Simulation summary

Au$_5$Cd (No. 189) | LDA | heat of formation: -0.1 eV per atom
Ca$_4$ZnO$_5$ (No. 79), +5.4% shear strain between [001] and [110] | rigid-ion Morse (force field) | frequency of the lowest Γ-point optical mode (negative values denote imaginary frequencies): 106.0 cm⁻¹
Ba$_2$SrMg$_2$Sb$_4$ (No. 12), on the lattice of Ba2SrMg2As4 | r2SCAN | frequency of the lowest Γ-point optical mode (negative values denote imaginary frequencies): 74.33 cm⁻¹
zirconium(IV) selenide (No. 36) | HSE06+D3(BJ) | average volume per atom: 24 Å³ per atom
K$_3$Na$_2$AgTe$_3$ (No. 38) | r2SCAN | Ag–neighbour distance averaged over the 12 closest atoms: 3.507 Å
B2NP (P-4m2), at 4 GPa | GFN1-xTB (tight binding) | average volume per atom: 9 Å³ per atom
vacancy-ordered double perovskite cesium hexachlorotellurate(IV) | r2SCAN (remark: without LO-TO splitting) | highest phonon wavenumber at q = 0 (without LO–TO splitting): 282 cm⁻¹; vs experiment: highest zone-centre phonon 289 cm⁻¹ (single crystal, Raman)
magnesium indium selenide (No. 111) | PET-OMAD-S (machine-learned potential) | elastic stiffness constant C$_{44}$: 20.75 GPa | Poisson's ratio (Voigt–Reuss–Hill average): 0.287 | polycrystalline longitudinal sound velocity: 3.305 km s⁻¹ | polycrystalline shear wave velocity: 1.807 km s⁻¹ | elastic Debye temperature θ$_D$: 198.0 K
Al2B4N3P3 (C222) | r2SCAN+D4 (remark: doubtful: it includes the strain energy of another functional's geometry) | heat of formation: -0.5 eV per atom
SrMoS$_4$ (No. 88) | LDA+U | calculated smallest direct gap: 0.740 eV
Rh2NiZn4 (I4/mmm) | HSE06 | average volume per atom: 14 Å³ per atom
Pd$_2$GeO$_6$ (No. 12) | r2SCAN+rVV10 (remark: without LO-TO splitting) | highest phonon wavenumber at q = 0 (without LO–TO splitting): 625 cm⁻¹
ordered Sn$_{0.25}$Si$_{0.75}$ (No. 44), +1.6% uniaxial strain along [001] | HSE06 | average volume per atom: 24 Å³ per atom
Sc$_2$AlF$_9$ (No. 164), -0.8% biaxial strain in the (0001) plane | PET-MAD-S 1.6 (machine-learned potential) | strain energy: 0.642 meV atom⁻¹ | half-trace of the in-plane stress tensor (compression negative): -0.891 GPa
Cr2AlB (P63/mmc) | SevenNet-0 (machine-learned potential) (remark: doubtful: it relaxed to a cell whose proportions differ from the given one's by over 8%; without LO-TO splitting) | highest phonon wavenumber at q = 0 (without LO–TO splitting): 883 cm⁻¹
Ba4PbO5 (I4), +2% biaxial strain in the (001) plane | GW (G₀W₀@HSE06) | calculated smallest direct gap: 4.103 eV
ordered In$_{0.2}$Ga$_{0.8}$P$_{0.2}$As$_{0.8}$ (No. 160), at 2 GPa | r2SCAN | average volume per atom: 23 Å³ per atom
Hf$_3$S (No. 167), on the lattice of Ti3S | PBEsol | density of electronic states g(E) within roughly 0.2 eV on either side of the Fermi level: 0.486 states/eV per atom
ScInSe$_3$ (No. 11) | r2SCAN | static dielectric constant κ: 11
IrNi2InB (P4/mmm) | OFR2 | density of electronic states g(E) within roughly 0.2 eV on either side of the Fermi level: 0.519 states/eV per atom
InGaAl4N6 (P3m1) | r2SCAN (remark: without LO-TO splitting) | highest phonon wavenumber at q = 0 (without LO–TO splitting): 846 cm⁻¹
zinc-blende cadmium(II) sulfide, +3% biaxial strain in the (111) plane, other dimensions held | r2SCAN | strain energy: 17.40 meV atom⁻¹ | half-trace of the in-plane stress tensor (compression negative): 3.707 GPa
barium aluminum niobate (No. 123) | PBEsol | calculated smallest direct gap: 0.771 eV
ScPd$_2$Ag (No. 123) | PBEsol | bulk modulus B: 152 GPa
Ga$_2$B$_2$As$_3$Sb (No. 160) | r2SCAN | average volume per atom: 19 Å³ per atom
KLaSeTe (No. 160) | WC | calculated smallest direct gap: 2.169 eV
tetrataenite (NiFe), +1.5% biaxial strain in the (110) plane, other dimensions held | SevenNet-l3i5 (machine-learned potential) | frequency of the lowest Γ-point optical mode (negative values denote imaginary frequencies): 161.6 cm⁻¹
SrCu2O3 (Cmmm), at 10 GPa | HSE06 | calculated VBM–CBM gap: 0.0 eV
MnCu2SnTe3Se (Cm) | r2SCAN | magnetic moment: 0.6 μ_B/atom
NaInTe$_2$ (No. 166) | PET-OMat-S (machine-learned potential) | Hill shear modulus: 14.96 GPa | Young's modulus (Voigt–Reuss–Hill average): 38.12 GPa | elastic stiffness constant C$_{11}$: 53.29 GPa | elastic stiffness constant C$_{12}$: 22.05 GPa | elastic stiffness constant C$_{13}$: 15.75 GPa | elastic stiffness constant C$_{33}$: 42.74 GPa
NiCuAl (Cmcm) | optB88-vdW | average volume per atom: 12 Å³ per atom
ordered As$_2$Se$_{1.5}$Te$_{1.5}$ (No. 8) | HSE06+D3 | calculated VBM–CBM gap: 0.8 eV; vs experiment: As2Se1.5Te1.5 (alloy, amorphous): optical gap 0.94 eV (optical absorption edge)